Calculated properties

* monoclinic CdSnO3 (C2/m): LDA average volume per atom 13 Å³/atom
* monoclinic PdNiGeSi (Pm): PBEsol ΔHf -0.5 eV/atom
* tetragonal TiWRuNi (P4mm): PBE ΔHf -0.2 eV/atom
* rhombohedral NaInF4 (R-3m): SevenNet-0 (machine-learned potential) c44 28.00 GPa, polycrystalline Poisson's ratio ν (Hill average) 0.333, speed of sound (longitudinal, polycrystalline) 4.440 km/s, speed of sound (shear waves, polycrystal) 2.223 km/s, θD from elastic constants 312.7 K
* rosiaite-type PbSb2O6, at 4.5 GPa: PBE static dielectric constant 14
* trigonal ordered GaP0.5Sb0.5 (P3m1), -2% biaxial strain in the (0001) plane: SevenNet-0 (machine-learned potential) E_strained − E_unstrained 5.444 meV per atom, average in-plane stress (σxx + σyy)/2 (tensile > 0) -1.800 GPa
* monoclinic Sr2HfSnO6 (C2/m): PBE electron effective mass 0.39 m_e
* Zr2Br3Cl5 (P1), +2% biaxial strain in the (001) plane: PBE+D3(BJ) lattice constant a 6.435 Å, b-axis length 6.621 Å, c lattice constant 7.505 Å, mass per unit volume 3.283 g/cm3, mean nearest-neighbour distance 2.448 Å, shortest Zr–neighbor distance in the first coordination shell 2.329 Å
* WHf2TiS5Se3 (Pm): rev-vdW-DF2 (remark: doubtful: it includes the strain energy of another functional's geometry) ΔHf -1.2 eV/atom
* orthorhombic TiZrGe (Cmcm), +2.4% biaxial strain in the (001) plane: PBEsol longest Ti bond length in the first coordination shell 3.419 Å, out-of-plane strain normal to (001) -1.600 %
* rhombohedral ordered Ga0.5Al0.5Sb (R3m), +1% biaxial strain in the (0001) plane: PBEsol E_strained − E_unstrained 1.955 meV per atom, average in-plane stress (σxx + σyy)/2 (tensile > 0) 1.115 GPa
* β-InSe: PBE+D3(BJ) average volume per atom 30 Å³/atom
* BiSb (R3m): HSE06 (remark: doubtful: the gap is so narrow that the bands may be crossed or inverted) theoretical Eg^dir 0.506 eV
* monoclinic Y6InGaN8 (C2/m), +1.6% uniaxial strain along [010]: LDA average volume per atom 13 Å³/atom
* hexagonal Zn4InGaO7 (P63/mmc), +1.2% biaxial strain in the (0001) plane: PBE lattice constant a 3.365 Å, c lattice constant 32.96 Å, mass per unit volume 5.736 g/cm3, mean nearest-neighbour distance 1.998 Å, shortest O–neighbor distance in the first coordination shell 1.943 Å, longest O bond length in the first coordination shell 2.223 Å [expt.: unstrained Zn4InGaO7 (P63/mmc): a = 3.285, c = 32.906 Å (single crystal, single-crystal XRD)]
* orthorhombic BaSrCr4O8 (Immm): r2SCAN highest spin magnetic moment among all atomic sites 2.750 μ_B
* NbMoS3Se (P3m1), +3.6% biaxial strain in the (0001) plane: PBE+D3(BJ) theoretical energy band gap 0.0 eV
* HgZn2Te3 (P63mc): HSE06@PBE theoretical Eg^dir 1.125 eV
* alpha-cristobalite SiO2 (P41212): PBEsol E − E(C2221) -0.46 meV per atom
* tetragonal B4SbAs2P (P-42m): PBE B0 127 GPa
* CdAlGaS4 (I-4), -2% biaxial strain in the (110) plane: PBEsol average volume per atom 22 Å³/atom
* tetragonal CaZrO2I2 (P4mm): PBEsol (remark: doubtful) harmonic average of the effective mass of holes over crystal directions 0.681 m_e
* trigonal Pb6SeS2Te3 (P31m): PBE harmonic average of the effective mass of holes over crystal directions 0.634 m_e
* LiCuS (F-43m), at 12 GPa: PBEsol+U static dielectric constant 8